SnHfSi2O8 [P2/m, No. 10]
functional: PET-OMAD-S+D3(BJ) (machine-learned potential)
remark: without LO-TO splitting
top optical phonon: 912 cm⁻¹

Ba2LaSbO6 [Fm-3m, No. 225]
functional: HSE06
remark: without LO-TO splitting
top optical phonon: 765 cm⁻¹

Al5P4Sb [R3m]
functional: PET-MAD-S 1.6 (machine-learned potential)
remark: without LO-TO splitting
top optical phonon: 462 cm⁻¹

VFeCoGa [F-43m, No. 216], +0.8% equibiaxial strain in (001)
functional: PBEsol
remark: without LO-TO splitting
top optical phonon: 258 cm⁻¹

La4PAsSb2 [P2/m, No. 10]
functional: HSE06
remark: without LO-TO splitting
top optical phonon: 207 cm⁻¹

ZrTa3C4 [I4/mmm, No. 139]
functional: PBEsol
remark: without LO-TO splitting
top optical phonon: 656 cm⁻¹

NaLiTeO4 [I-4]
functional: r2SCAN
remark: without LO-TO splitting
top optical phonon: 796 cm⁻¹

NbPdS2 [R-3m]
functional: PBEsol
remark: without LO-TO splitting
top optical phonon: 475 cm⁻¹

Zr2Ta2SiGe [Imma, No. 74], -1% equibiaxial strain in (001)
functional: PET-OMAD-S (machine-learned potential)
remark: without LO-TO splitting
top optical phonon: 343 cm⁻¹

Ta3Ru4Cu [Pmmm, No. 47], uniaxial [001] strain of +3%
functional: MACE-MPA-0 (machine-learned potential)
remark: without LO-TO splitting
top optical phonon: 220 cm⁻¹

Ba2Cu2STeSe [Cm, No. 8], +1% equibiaxial strain in (001)
functional: r2SCAN
remark: without LO-TO splitting
top optical phonon: 252 cm⁻¹

HfTa2V3N6 [P-6m2, No. 187]
functional: PBEsol
remark: without LO-TO splitting
top optical phonon: 691 cm⁻¹

stannite Cu2ZnSiTe4 [I-42m], +2.4% biaxial strain in the (100) plane
functional: PBEsol
remark: without LO-TO splitting
top optical phonon: 338 cm⁻¹

AuIn2 [Fm-3m, No. 225], +1.6% uniaxial deformation along [111], cell otherwise fixed
functional: PET-OMAD-S (machine-learned potential)
remark: without LO-TO splitting
top optical phonon: 113 cm⁻¹

HfZr4WN6 [P3m1]
functional: PET-MAD-S 1.6 (machine-learned potential)
remark: without LO-TO splitting
top optical phonon: 647 cm⁻¹

Zr2TiZn [P42/mmc, No. 131]
functional: PET-MAD-S 1.6 (machine-learned potential)
remark: without LO-TO splitting
top optical phonon: 243 cm⁻¹

In3GaSeS3 [Pm], -3% biaxial strain in the (001) plane
functional: r2SCAN
remark: without LO-TO splitting
top optical phonon: 342 cm⁻¹

Li3SbSe4 [P-43m, No. 215]
functional: PBEsol
remark: without LO-TO splitting
top optical phonon: 367 cm⁻¹

InNbO4 (indium niobate) [P2/c, No. 13]
functional: PET-MAD-S 1.6 (machine-learned potential)
remark: without LO-TO splitting
top optical phonon: 778 cm⁻¹
experiment: highest zone-centre phonon = 817 cm⁻¹ (powder, Raman spectroscopy)

InAl4NAs4 [R3m, No. 160]
functional: GFN1-xTB (tight binding)
remark: without LO-TO splitting
top optical phonon: 580 cm⁻¹

La3AuS6 [P-1, No. 2], -3.6% equibiaxial strain in (001)
functional: PBEsol
remark: without LO-TO splitting
top optical phonon: 359 cm⁻¹

Ba3Li2Zn [P4/mmm]
functional: PET-OMAD-S (machine-learned potential)
remark: without LO-TO splitting
top optical phonon: 254 cm⁻¹

NdIrSi3 [I4mm, No. 107]
functional: PBEsol
remark: without LO-TO splitting
top optical phonon: 401 cm⁻¹

Li2SiSSe2 [Imm2], on the lattice of Li2GeSSe2
functional: PBEsol
remark: without LO-TO splitting
top optical phonon: 478 cm⁻¹